Compound & Space group & System & Functional & Remark & Result & lab value \\
\hline
MoTiV2 & - & (110)-oriented film, about 9 Å thick, with Hf for the outermost Ti & DFT-r2SCAN & - & work function 4.42 eV & - \\
BaMgY2O5 & Immm & (100) surface, 3.8 Å film & DFT-r2SCAN & - & surface energy γ 1.16 J/m² & - \\
Cu4GeP3Sr2 & P-4m2 & - & HISS & - & electronic density of states near the Fermi level (within about 0.4 eV) 0.223 states/eV per atom & - \\
MoVSe4 & Pmma & - & optB86b-vdW & - & electronic density of states near the Fermi level (within about 0.4 eV) 0.584 states/eV per atom; spin polarization ratio near the Fermi energy -11.10 %; maximum spin magnetic moment on a single atom 0.487 μ_B & - \\
Na2O4PdZn & P2/m & - & HSEsol & - & electron effective mass 0.58 mₑ & - \\
BaS3Sn(010) & Pnma & 3.9 Å film & DFT-PBEsol & - & E_vac − E_CBM 3.77 eV & - \\
BiSe5Y6 & C2/m & neutral V_Se defect (site 1 of 3), 36-atom cell & HSE03 & - & electronic density of states near the Fermi level (within about 0.4 eV) 0.439 states/eV per atom & - \\
AgAl2Au2Ca(11-20) & P-3m1 & 4.4 Å film & r2SCAN+SOC & doubtful: it includes the strain energy of another functional's geometry & surface energy γ 1.07 J/m² & - \\
wurtzite magnesium sulphide(11-20) & - & 18.1 Å film & DFT-HSE06 & - & calculated band gap 4.53 eV & - \\
KAsF6 & C2/m & (010) surface, 7.7 Å film & DFT-PBEsol & - & ionization potential (IP) 9.75 eV & - \\
GaMgPd2 & P4/mmm & - & mBEEF & - & electronic density of states near the Fermi level (within about 0.4 eV) 0.391 states/eV per atom & - \\
distrontium iridium tetroxide & I4/mmm & - & DFT-PBEsol & - & volume 13.7 Å^3/atom & Sr2IrO4 (I41/acd): volume = 13.89 Å³/atom (diffraction) \\
AuBa2Cu(11-20) & R3m & 6.8 Å film & r2SCAN+D4 & - & work function 2.56 eV & - \\
coesite (SiO2) & C2/c & Se substituting for O (site 2 of 5), 1 in 16 & r2SCAN-L & - & calculated largest eigenvalue gap in the neighborhood of the Fermi level 4.182 eV; calculated energy separation between the highest filled and lowest empty states 4.182 eV & undoped SiO2 (phase not stated): band gap = 9.0 eV (indirect) \\
Co7Hf3Ni2 & C2/m & neutral Co_Hf defect (20-fold site), 36-atom cell, from the pure elements & DFT-PBEsol & - & energy of formation 3.75 eV & - \\
CrSeBr & Pmmn & sheet, 1 layer & r2SCAN+rVV10 & - & cleaving energy 0.25 J/m² & - \\